DFT results

Q: What does rev-vdW-DF2 give for CaLaAsTe (R3m) (fixed CaLaAsSe cell)?
A: The theoretical smallest direct gap is 1.118 eV.

Q: What does r²SCAN0 give for LiO (P-6m2) (strained +1.5% in shear between [0001] and [11-20])?
A: The theoretical smallest direct gap is 5.845 eV.
When unstrained LiO (P63/mmc) is measured, the optical gap is 3.0 eV (powder, 295 K, UV/Vis diffuse reflectance).

Task: estimate the hybrid DFT (HSE06) result for CaMg2N2 (P-3m1) (-1.5% [0001] uniaxial strain).
Answer: theoretical smallest direct gap 3.334 eV
Experiment gives unstrained CaMg2N2 (trigonal P-3m1) a band gap of 3.2 eV (powder, 300 K, diffuse reflectance).

Task: estimate the RS-DDH result for Al4AsSb3 (P-4m2) (+2% strain along the [100] axis, no transverse cell relaxation).
Answer: theoretical smallest direct gap 1.278 eV

Task: estimate the DFT (PBEsol) result for half-Heusler LuNiSb (F-43m) (at 8 GPa).
Answer: theoretical smallest direct gap 1.388 eV

Task: estimate the PBE0 result for Ba2SnF6 (Immm).
Answer: theoretical smallest direct gap 6.474 eV

Q: What does PBEsol0+SOC give for cubic CaHfF6?
A: The theoretical smallest direct gap is 10.35 eV.

Q: What does hybrid DFT (HSE06) give for SrGeP2O8 (C2/m) (+1% [010] uniaxial strain)?
A: The theoretical smallest direct gap is 6.570 eV.

Q: What does DFT (r2SCAN) give for HgZn4Se4Te (Imm2)?
A: The theoretical smallest direct gap is 0.725 eV.

Task: estimate the hybrid DFT (HSE06) result for GaAl3As3Sb (P3m1) (+1.2% biaxial strain in the (0001) plane).
Answer: theoretical smallest direct gap 0.811 eV, energy relative to the unstrained cell 3.353 meV/atom and mean in-plane stress, positive in tension 1.793 GPa

Q: What does r²SCAN+D3(BJ) give for 3R-InSe (under 4.5 GPa pressure)?
A: The theoretical smallest direct gap is 1.004 eV.
Experiment gives InSe (rhombohedral, R3m) at ambient pressure a smallest direct gap of 1.35 eV.

Task: estimate the hybrid DFT (HSE06) result for AuSiAs (R3m) (+1.5% [11-20] uniaxial strain).
Answer: theoretical smallest direct gap 1.952 eV

Task: estimate the DFT (r2SCAN) result for H4SnNCl3 (R3) (under 3 GPa pressure).
Answer: theoretical smallest direct gap 1.361 eV

Q: What does GW (G0W0 from r²SCAN) give for Ca3N2 (P-3m1) (+1.2% equibiaxial strain in (10-10))?
A: The theoretical smallest direct gap is 2.851 eV.
Measurements on unstrained Ca3N2 (α, anti-bixbyite, Ia-3) find a band gap of 1.55 eV.

Task: estimate the rVV10 result for As4Te5 (P21/m).
Answer: theoretical smallest direct gap 0.516 eV

Q: What does AM05 give for CaHOBr (P63mc)?
A: The theoretical smallest direct gap is 4.523 eV.